Calculated properties

Formula & Symmetry & System & Theory & Remark & Result & measured \\
\hline
MoSe$_2$ & - & isolated sheet & SCAN & - & min. optical phonon freq. at Γ (imag. as negative) 173.9 cm-1 & - \\
CoAgCu & Imm2, #44 & - & SevenNet-0 (machine-learned potential) & without LO-TO splitting & highest phonon wavenumber at q = 0 (without LO–TO splitting) 205 cm-1 & - \\
PbSnS$_2$ & - & isolated sheet & GGA-PBE & doubtful & electron affinity 3.3 eV & - \\
CAsH6F & - & sheet & rev-vdW-DF2 & doubtful & ionisation energy 6.7 eV & - \\
W$_6$HgSiSe$_6$ & P$\bar{6}$, #174 & - & GFN1-xTB (tight binding) & without LO-TO splitting & highest phonon wavenumber at q = 0 (without LO–TO splitting) 246 cm-1 & - \\
W4S3Se5 & P3m1 & P3m1 order with 25% unlike pairs & GFN1-xTB (tight binding) & - & volume 18 Å³ per atom & - \\
CdSiO$_3$ & Pmn2$_1$, #31 & under an applied pressure of 2 GPa & GGA-PBE & - & volume 13 Å³ per atom & CdSiO3 (P21/c) at ambient pressure: volume = 12.62 Å³/atom (293 K, diffraction) \\
ScBN$_2$ & P3m1, #156 & - & HSE & - & calculated band gap 2.4 eV & - \\
Y$_2$NAs & P3m1, #156 & - & PBE0@PBE & - & calculated lowest direct bandgap 2.700 eV & - \\
TmEuCo$_{12}$As$_7$ & P$\bar{6}$, #174 & - & PBE+U & - & a-axis length 9.387 angstrom; cell length c 3.732 angstrom & - \\
Al2PCl2Br & P2/m & +1.5% shear strain between [001] and [010] & PBE+D3(BJ) & without LO-TO splitting & highest phonon wavenumber at q = 0 (without LO–TO splitting) 539 cm-1 & - \\
ordered HfS$_{0.5}$Se$_{1.5}$ & - & isolated sheet & MS2 & - & calculated lowest direct bandgap 0.717 eV & - \\